{"compound": "Nb₂TiHfN₄", "space_group": "P2/m", "system": "uniaxial strain ∥ [001]: +1%", "method": "rev-vdW-DF2", "cell volume per atom [A^3/atom]": 11}
{"compound": "ordered Hf₀.₅Zr₀.₅O₂", "space_group": "P4̄m2", "system": "biaxially strained by -1.2% in the (001) plane", "method": "DFT-PBEsol", "strain energy [meV/atom]": 6.291, "mean biaxial stress (tension positive) [GPa]": -7.396}
{"compound": "HfNF", "space_group": "P-1", "system": "+1% biaxial strain in the (001) plane", "method": "DFT-PBE", "a [angstrom]": 5.629, "unit cell dimension b [angstrom]": 5.669, "lattice constant c [angstrom]": 5.763, "theoretical density [g/cm³]": 8.399, "mean nearest-neighbour (NN) spacing [angstrom]": 2.075, "shortest F–neighbor distance in the first coordination shell [angstrom]": 2.103}
{"compound": "AlGa₃N₂P₂", "space_group": "P3m1", "method": "DFT-PBE", "cell volume per atom [A^3/atom]": 16}
{"compound": "Fe₆MgP₄", "space_group": "P6̄m2", "method": "DFT-PBE", "cell volume per atom [A^3/atom]": 11}
{"compound": "Al₅YN₆", "space_group": "P3̄m1", "system": "pressurized to 8 GPa", "method": "DFT-r2SCAN", "cell volume per atom [A^3/atom]": 9}
{"compound": "PbBi₂Y", "space_group": "P4/mmm", "method": "DFT-PBEsol", "density of states within about 0.2 eV of the Fermi energy [states/eV per atom]": 0.557, "Fermi velocity averaged over the Fermi surface [10⁵ m/s]": 7.245}
{"compound": "NaCl-type tin monosulfide", "method": "vdW-DF-C09", "formation energy per atom [eV/atom]": -0.7, "measured": "SnS (Pnma): formation enthalpy -100 kJ/mol, or -0.518 eV/atom (298 K)"}
{"compound": "ordered Mg₀.₅Zn₀.₅O", "space_group": "C2/m", "system": "uniaxial strain ∥ [010]: +3%", "method": "DFT-r2SCAN", "cell volume per atom [A^3/atom]": 10}
{"compound": "TiNbCN", "space_group": "P4/mmm", "method": "rev-vdW-DF2", "cell volume per atom [A^3/atom]": 10}
{"compound": "MoWTaAs₃", "space_group": "P3m1", "method": "PET-OMAD-S (machine-learned potential)", "incompressibility [GPa]": 190}
{"compound": "SnZrPb₂O₆", "space_group": "Amm2", "method": "SevenNet-l3i5 (machine-learned potential)", "formation energy per atom [eV/atom]": -1.9}
{"compound": "InScO₃", "space_group": "Cm", "method": "DFT-PBEsol", "cell volume per atom [A^3/atom]": 13}
{"compound": "MoTi₃N₄", "space_group": "Cmmm", "method": "PET-OMat-S (machine-learned potential)", "remark": "without LO-TO splitting", "top zone-centre optical mode [cm-1]": 577}
{"compound": "Sn₃HfS₈", "space_group": "R3̄m", "method": "PET-OMat-S (machine-learned potential)", "cell volume per atom [A^3/atom]": 24}
{"compound": "GaPdLiF₆", "space_group": "P3̄1c", "method": "DFT-r2SCAN", "a [angstrom]": 5.066, "lattice constant c [angstrom]": 9.166, "theoretical density [g/cm³]": 4.843, "mean nearest-neighbour (NN) spacing [angstrom]": 1.942, "measured": "a = 5.057, c = 9.237 Å (single crystal, single-crystal four-circle diffractometry)"}